DFT results

Mg1 O1 in P63mc; HSE03; computed smallest direct gap 5.008 eV; vs observed: Mg1 O1 (rock-salt, Fm-3m): band gap 7.8 eV (approximate)
La2 Lu1 O6 Sc1 in P3m1, (11-20) slab, 5.6 Å film; PBEsol; computed smallest direct gap 2.760 eV
OsBiSe in P21/c; HSE06; computed smallest direct gap 1.446 eV
InGaN2 in Pmc21; HSE06; computed smallest direct gap 1.607 eV; vs observed: In0.5Ga0.5N (alloy, wurtzite, P63mc): band gap 1.75 eV (film, 295 K, optical absorption)
Lu1 O3 Sc1 in P63/mmc, (11-20) slab, 5.3 Å film; r2SCAN; computed smallest direct gap 2.994 eV
Ba2 P1 Sb1 Sn1 in P21/m, (1 0 0) slab, 22.1 Å film; HSE06; computed smallest direct gap 0.639 eV
Al1 Ba1 H1 Sn1 in P3m1, (11-20) slab, 9.1 Å film; r²SCAN+rVV10; computed smallest direct gap 0.738 eV
Ge2 Se1 Sn1 Te2 in Cm, (0 1 0) slab, 4.2 Å film; HSE03 (remark: doubtful: the k-mesh, or the interpolation on it, may be too coarse); computed smallest direct gap 1.096 eV
Ni1 Pt2 Si3 Ti3 in Imm2; HSE06; computed smallest direct gap 1.347 eV; hole mass (harmonic mean over directions) 0.981 m_e
Bi1 Br1 Sr4 Te2 in I4/mmm, (1 0 0) slab, 6.6 Å film; HSE06; computed smallest direct gap 2.005 eV
Au1 In1 Te2 in P21, (1 0 0) slab, 20.5 Å film; HSE06; computed smallest direct gap 1.120 eV
B1 NaH; HSE06@PBE; computed smallest direct gap 5.831 eV
O3 Sn2 Zn1 in Pmn21; r2SCAN; computed smallest direct gap 1.536 eV
PbSnS2 in P21/c; HSE06; computed smallest direct gap 1.633 eV
Cd3 S2 Te1 in Imm2, (1 0 0) slab, 6.4 Å film; HSE06; computed smallest direct gap 2.516 eV
Lu1 S3 Y1 in Cmcm, (1 1 0) slab, 14.3 Å film; HSE06; computed smallest direct gap 2.116 eV